When a (100)-oriented surface of CsRb<sub>2</sub>MgBr<sub>5</sub> (Immm, No. 71) (5.2 Å thick layer) is calculated with HSE06, the calculated band-gap energy is 4.8 eV. When the In<sub>Zn</sub> defect in MgHfZn<sub>2</sub> (Fm-3m, No. 225) (substituted fraction x = 1/16) is calculated with HSE06, the substitutional energy is 0.5 eV. When the neutral V<sub>Au</sub> defect in Na<sub>4</sub>AuCoO<sub>5</sub> (Cmcm, No. 63) (cell size N<sub>atoms</sub> = 44) is calculated with r2SCAN (remark: doubtful), the calculated HOMO-LUMO gap is 0.000 eV. We ran r²SCAN+rVV10 on SrCuCrAs2 (I-4m2) (remark: doubtful: it includes the strain energy of another functional's geometry) and found that its heat of formation is -0.7 eV/atom. When the (10-10) surface of Ru2Ir (P-3m1) (9.4 Å film) is calculated with v2-sregTM, the WF is 5.1 eV. When a (100)-oriented surface of Sc<sub>2</sub>S<sub>2</sub>Se (Immm, No. 71) (7.4 Å thick layer) is calculated with PBEsol, the surface energy γ is 1.0 J m⁻². We ran mBJ on SrGa<sub>2</sub>Te<sub>4</sub> (Cccm, No. 66) and found that its calculated largest eigenvalue gap in the neighborhood of the Fermi level is 1.116 eV and its calculated HOMO-LUMO gap is 1.116 eV. In experiments on SrGa2Te4 (I4/mcm), the band gap is 0.93 eV (powder, 295 K, diffuse reflectance). We ran r2SCAN on the (11-20) surface of Cd5S3Te2 (R3m) (4.3 Å film) and found that its conduction band minimum below the vacuum level is 3.5 eV. When the (100) surface of MgHg4STe4 (I-4m2) (4.5 Å film) is calculated with PBEsol, the E<sub>vac</sub> − E<sub>VBM</sub> is 5.2 eV. When a (001)-oriented surface of LaCo<sub>4</sub>B<sub>4</sub> (P4<sub>2</sub>/n, No. 86) (7.5 Å thick layer) is calculated with r²SCAN+rVV10, the WF is 3.8 eV. We ran r2SCAN on the neutral V<sub>Hf</sub> defect in CuInHfO<sub>4</sub> (Pmc2<sub>1</sub>, No. 26) (cell size N<sub>atoms</sub> = 28) and found that its D(E) averaged from about 0.4 eV below to about 0.4 eV above E<sub>F</sub> is 0.268 states/eV per atom. We ran r²SCAN+D3(BJ) on a (100)-oriented surface of Y<sub>3</sub>Pd<sub>2</sub> (P4/mbm, No. 127) (11.5 Å thick layer) and found that its surface energy γ is 1.5 J m⁻². We ran PBEsol on the neutral V<sub>S</sub> defect (site 1 of 3) in Mg<sub>2</sub>Zn<sub>4</sub>S<sub>3</sub>Se<sub>3</sub> (Cm, No. 8) (24-atom simulation cell, with respect to the elemental phases) and found that its E<sub>form</sub> is 3.8 eV. When a (001)-oriented film of CsLiPbSe<sub>2</sub> (around 10 Å in thickness, indices relative to the ordered structure's axes) is calculated with HSE12, the conduction band minimum below the vacuum level is 1.9 eV. When In<sub>8</sub>GaSn<sub>6</sub> (R-3, No. 148) is calculated with PBEsol, the heat of formation is 0.0 eV/atom. When a (010)-oriented surface of Sc<sub>2</sub>CoSi<sub>2</sub> (C2/m, No. 12) (5.9 Å thick layer) is calculated with MACE-MPA-0 (machine-learned potential), the surface energy γ is 1.9 J m⁻². We ran r2SCAN on a (100)-oriented surface of TiTe (Pnma, No. 62) (10.1 Å thick layer) and found that its WF is 4.6 eV. When Ge<sub>4</sub>Sn<sub>2</sub>STe<sub>5</sub> (Cm, No. 8) is calculated with PBEsol (remark: doubtful: the cells may differ in a second way, such as a distortion that only some of them made, so their differences needn't come from the stated change), the unit cell dimension a is 7.261 Å and the b lattice parameter is 4.188 Å. We ran r2SCAN on the neutral V<sub>Zr</sub> defect in LaZrAs (P4/nmm, No. 129) (cell size N<sub>atoms</sub> = 24) and found that its D(E) averaged from about 0.4 eV below to about 0.4 eV above E<sub>F</sub> is 0.923 states/eV per atom. When Sc<sub>3</sub>Ga<sub>4</sub>AlAs<sub>8</sub> (Pm, No. 6) is calculated with mTASK (remark: doubtful), the hole conductivity effective mass (directional harmonic mean) is 0.266 m0. When the (100) surface of CuSn2 (Pnma) (5.3 Å film) is calculated with r²SCAN+SOC, the WF is 4.3 eV. We ran HSE06 on the neutral V<sub>Mn</sub> defect in a sheet of CdMn<sub>2</sub>Br<sub>6</sub> (36-atom simulation cell, with respect to the elemental phases) (remark: doubtful: it includes the strain energy of another functional's geometry) and found that its E<sub>form</sub> is 5.6 eV. We ran MACE-MPA-0 (machine-learned potential) on Co3Pt4Cu (P4/mmm) and found that its frequency of the lowest Γ-point optical mode (negative values denote imaginary frequencies) is 52.61 1/cm. We ran LDA on a (110)-oriented surface of ZrPd<sub>2</sub>In (P4/mmm, No. 123) (4.8 Å thick layer) and found that its WF is 4.1 eV. We ran r2SCAN on SrAg<sub>3</sub>Se<sub>3</sub> (R-3, No. 148) and found that its unit cell dimension a is 7.542 Å and its lattice parameter c is 21.91 Å. When a (100)-oriented surface of Pd<sub>2</sub>Cu<sub>2</sub>InSn (I4mm, No. 107) (3.8 Å thick layer) is calculated with vdW-DF2, the WF is 4.5 eV. We ran HSE12s on Hf<sub>6</sub>Zn<sub>4</sub>InPb (I4/mmm, No. 139) and found that its calculated band-gap energy is 0.0 eV. When the neutral V<sub>Sb</sub> defect in ScSbO<sub>4</sub> (I4<sub>1</sub>md, No. 109) (cell size N<sub>atoms</sub> = 24) is calculated with HSE06, the calculated HOMO-LUMO gap is 1.582 eV, the total spin moment per cell is 5 μB and the largest on-site spin moment is 0.756 μB. When the neutral V<sub>Ag</sub> defect in Ca<sub>2</sub>AuAg (Fm-3m, No. 225) (cell size N<sub>atoms</sub> = 32) is calculated with PBEsol, the D(E) averaged from about 0.4 eV below to about 0.4 eV above E<sub>F</sub> is 0.629 states/eV per atom. We ran HSE06 on a (010)-oriented surface of Pd<sub>8</sub>Ga<sub>2</sub>Ge (Immm, No. 71) (10.5 Å thick layer) (remark: doubtful: it includes the strain energy of another functional's geometry) and found that its surface energy γ is 1.3 J m⁻². We ran MACE-MPA-0 (machine-learned potential) on CsRbNp<sub>2</sub>Cu<sub>2</sub>S<sub>6</sub> (Amm2, No. 38) and found that its shear sound speed (polycrystalline) is 1.854 km/s and its Debye temperature from elastic constants is 205.8 K. We ran r2SCAN on BaSr<sub>3</sub>La<sub>2</sub>O<sub>6</sub> (C2, No. 5) and found that its average nearest-neighbor distance around Ba (CN = 6) is 2.732 Å and its average nearest-neighbor distance around Sr (CN = 6) is 2.608 Å.